Simulation summary

[r2SCAN] potassium palladium telluride K2PdTe2 (space group Immm), (100) facet, slab thickness = 12.0 Å: work function = 3.4 eV
[r2SCAN] scandium magnesium zinc oxide Sc6MgZnO2 (space group Fm-3m): energy of formation = -1.4 eV/atom
[MACE-MPA-0 (machine-learned potential)] Al1 Ga2 Mg2 S6 Se2 V1 (space group Cm): energy of formation = -0.9 eV/atom
[SOGGA11] Co2Ag2CuRu intermetallic (space group C2/m): net moment = 0.8 μB/atom
[rev-vdW-DF2] α-SnSe (space group Pnma): volume = 27 Å³/atom; vs lab value: SnSe (Fm-3m): volume 27.27 Å³/atom (diffraction)
[LDA] mercury strontium zinc oxide Hg4Sr3ZnO8 (space group R-3m) (remark: doubtful: it includes the strain energy of another functional's geometry): energy of mixing from HgZnO2 and HgSrO2 in the R-3m structure = 53.98 meV/atom
[PET-OMat-S+D3(BJ) (machine-learned potential)] Bi4 Cl4 S3 Se1 (space group Pm): energy of formation = -0.8 eV/atom
[HSE06] HfPdZn4 intermetallic (space group P6/mmm), point defect B_i (q = 0), simulation box of 36 atoms: density of states within about 0.4 eV of the Fermi level = 0.244 states/eV per atom
[PBEsol] half-Heusler TiPtGe, point defect Zn_Ti, 1 of 8 replaced: substitution energy = 2.5 eV
[r2SCAN] L12 Ni3Fe (space group Pm-3m), point defect Ta_Ni, 1 of 24 replaced: lattice constant a = 3.539 Å, mean distance from the doped site to its 12 nearest neighbours = 2.563 Å, change in volume per atom = 2.199 %
[MS-PBEl] Ni2In2Bi intermetallic (space group P3m1), point defect Ni_Bi (q = 0), simulation box of 30 atoms: density of states within about 0.4 eV of the Fermi level = 0.497 states/eV per atom
[LDA] rocksalt PbPo, point defect Po_Pb (q = 0), simulation box of 32 atoms (remark: doubtful): net spin moment of the cell = 0.374 μB, largest spin moment on one atom = 0.085 μB
[LDA] palladium telluride PdTe, (11-20)-oriented slab, approximately 10 Å thick, with Fe on the outermost Pd sites: work function = 4.6 eV
[PBEsol] Mn3Co4Ga intermetallic (space group I4/mmm): lowest optical phonon at the zone centre (negative if imaginary) = 173.8 cm⁻¹
[PBEsol] In4Ga2PAs5 (space group Pmm2): lattice constant a = 4.167 Å, lattice constant b = 4.179 Å, lattice constant c = 17.78 Å
[MVS] HgTeSe2 (space group C2/m), sheet, 5 layers: ionization energy = 5.4 eV
[PBEsol] PrZnSbO (space group P4/nmm), neutral O vacancy, 32-atom cell: net spin moment of the cell = 17.93 μB
[r2SCAN+SOC] lanthanum ruthenium boride LaRu2B2 (space group Fddd), (010) facet, slab thickness = 9.1 Å: density of states within about 0.2 eV of the Fermi level = 0.563 states/eV per atom
[PBEsol] SrZn11 intermetallic (space group I41/amd), point defect Hg_Zn (site 1 of 3), 1 of 22 replaced: substitution energy = 0.0 eV
[LDA] InBi2Te4 (space group R-3m), sheet, 1 layer: density of states within about 0.2 eV of the Fermi level = 0.522 states/eV per atom
[r2SCAN] Sc2In2TeSe3 (space group R3m): volume = 27 Å³/atom
[r2SCAN] Ti4FeNi intermetallic, (110)-oriented slab, approximately 8 Å thick, with Co on the outermost Fe sites: density of states within about 0.2 eV of the Fermi level = 1.083 states/eV per atom
[N12-SX] cesium lutetium silver fluoride Cs2LuAgF6 (space group Fm-3m), (110) facet, slab thickness = 9.7 Å: theoretical smallest direct gap = 3.861 eV
[HSE06] Ag1 B1 S2, (001)-oriented slab, slab thickness of about 9 Å, indexed in the ordered cell, S atoms nearest the surface replaced with Se: electron affinity = 3.9 eV
[HSE06] Ge1 Si1 Sn2 (space group P-3m1), (10-10) facet, H-terminated 7.3 Å slab (remark: doubtful: it includes the strain energy of another functional's geometry): surface energy relative to the bulk and H2 molecules = 0.102 J/m²
[PBEsol+SOC] TiCo3 intermetallic (space group P63/mmc): density of states within about 0.4 eV of the Fermi level = 1.241 states/eV per atom, largest spin moment on one atom = 1.060 μB, largest orbital moment on one atom, in size = 0.060 μB
[r2SCAN] cadmium zinc sulfide CdZn7S8 (space group Pm), point defect As_S (site 6 of 8), 1 of 16 replaced: lattice constant a = 6.634 Å, lattice constant b = 3.856 Å, lattice constant c = 12.77 Å, mean distance from the doped site to its 4 nearest neighbours = 2.434 Å, change in volume per atom = 0.718 %
[PBEsol] Na2LiCoH6 (space group Fm-3m), (110) surface, 9.9 Å film: surface energy = 0.6 J/m2
[r2SCAN] Sc5HfN6 (space group C2/m), (010) surface, 4.7 Å film: surface energy = 3.1 J/m2
[HSE03] ScRuIn intermetallic, (10-10)-oriented slab, with a thickness of about 11 Å, orientation given in the ordered crystal's own axes: density of states within about 0.2 eV of the Fermi level = 0.586 states/eV per atom
[HSE06] zinc vanadium aluminum oxide ZnVAlO4 (space group Imma), neutral vanadium antisite on the Zn site, vs. pure elements, 28 atoms/cell (remark: doubtful: it includes the strain energy of another functional's geometry): defect formation energy = -1.1 eV
[LDA] cesium manganese chloride Cs2MnCl4 (space group C2/m), point defect O_i (q = 0), simulation box of 28 atoms: net spin moment of the cell = 0.000 μB, largest spin moment on one atom = 4.654 μB